{"compound": "NiPS4", "space_group": "No. 132", "method": "r2SCAN", "mean atomic volume [Å³/atom]": 28.3}
{"compound": "CsCl-type silver monochloride", "measured": "AgCl (Fm-3m): volume 21.33 Å³/atom (diffraction)", "method": "r2SCAN", "mean atomic volume [Å³/atom]": 19.6}
{"compound": "CaMg2GaN3", "space_group": "No. 160", "method": "r2SCAN", "mean atomic volume [Å³/atom]": 12.6}
{"compound": "LiLaO2", "space_group": "No. 166", "method": "r²SCAN+U", "mean atomic volume [Å³/atom]": 17.9}
{"compound": "KNb2O5", "space_group": "No. 141", "method": "r2SCAN", "mean atomic volume [Å³/atom]": 12.5}
{"compound": "Ca2InH2", "space_group": "I4/mmm", "method": "PBEsol", "mean atomic volume [Å³/atom]": 18.9}
{"compound": "SnGeSe2", "space_group": "No. 26", "method": "r²SCAN+rVV10", "mean atomic volume [Å³/atom]": 25.3}
{"compound": "BaTeO3", "space_group": "P21/m", "measured": "volume 18.76 Å³/atom (diffraction)", "method": "r2SCAN", "mean atomic volume [Å³/atom]": 18.8}
{"compound": "NaCaIBr2", "space_group": "No. 63", "method": "r2SCAN", "mean atomic volume [Å³/atom]": 32.3}
{"compound": "GaSi3P", "space_group": "No. 160", "method": "r2SCAN", "mean atomic volume [Å³/atom]": 20.2}
{"compound": "K3NaSr4Bi4", "space_group": "P-3m1", "method": "r2SCAN", "mean atomic volume [Å³/atom]": 36.3}
{"compound": "thallous borohydride", "space_group": "No. 63", "method": "r2SCAN", "mean atomic volume [Å³/atom]": 12.4}
{"compound": "Rb2(N3)Cl", "space_group": "No. 139", "method": "r2SCAN", "mean atomic volume [Å³/atom]": 23.7}
{"compound": "Ba2GeS4", "space_group": "No. 62", "measured": "volume 26.92 Å³/atom (diffraction)", "method": "r²SCAN+rVV10", "mean atomic volume [Å³/atom]": 26.9}
{"compound": "NaTa(BO3)2", "space_group": "No. 163", "method": "r2SCAN", "mean atomic volume [Å³/atom]": 11.1}
{"compound": "Pb2Pt3O8", "space_group": "C2/m", "method": "r2SCAN", "mean atomic volume [Å³/atom]": 14.8}
{"compound": "LiCuHfS3", "space_group": "No. 36", "method": "r2SCAN", "mean atomic volume [Å³/atom]": 18.6}
{"compound": "Cu3TaTe2S2", "space_group": "No. 35", "method": "r2SCAN", "mean atomic volume [Å³/atom]": 23.5}
{"compound": "LiSrP", "space_group": "No. 194", "method": "r2SCAN", "mean atomic volume [Å³/atom]": 22.2}
{"compound": "LuSe3", "space_group": "No. 63", "method": "PBE", "mean atomic volume [Å³/atom]": 24.6}
{"compound": "CaGaAlAs2", "space_group": "R3m", "method": "r²SCAN+rVV10", "mean atomic volume [Å³/atom]": 22.8}
{"compound": "Hg3BrF5", "space_group": "No. 8", "method": "r²SCAN+D4", "mean atomic volume [Å³/atom]": 16.8}
{"compound": "MgGa2", "space_group": "No. 65", "measured": "MgGa2 (P63/mmc): volume 19.01 Å³/atom (diffraction)", "method": "r2SCAN", "mean atomic volume [Å³/atom]": 18.1}
{"compound": "Pb3InS3I", "space_group": "No. 156", "method": "r²SCAN+rVV10", "mean atomic volume [Å³/atom]": 29.4}
{"compound": "ScAg2Zn3", "space_group": "No. 123", "method": "r²SCAN+rVV10", "mean atomic volume [Å³/atom]": 16.2}
{"compound": "LaNi5Sb3", "space_group": "No. 25", "method": "r2SCAN", "mean atomic volume [Å³/atom]": 17.2}
{"compound": "Sr3Ca3P2N2", "space_group": "No. 155", "method": "PBEsol", "mean atomic volume [Å³/atom]": 22.6}
{"compound": "tantalum(IV) oxide", "space_group": "No. 113", "measured": "TaO2 (I41/a): volume 11.31 Å³/atom (diffraction)", "method": "r²SCAN+rVV10", "mean atomic volume [Å³/atom]": 11.6}
{"compound": "LuRh2Sn", "space_group": "Fm-3m", "method": "r2SCAN", "mean atomic volume [Å³/atom]": 17.4}
{"compound": "NaInPb6", "space_group": "No. 187", "method": "r2SCAN", "mean atomic volume [Å³/atom]": 29.8}
{"compound": "NaZrReH6", "space_group": "No. 186", "method": "r2SCAN", "mean atomic volume [Å³/atom]": 8.6}
{"compound": "CaLuNi2As2", "space_group": "No. 194", "method": "r2SCAN", "mean atomic volume [Å³/atom]": 18.3}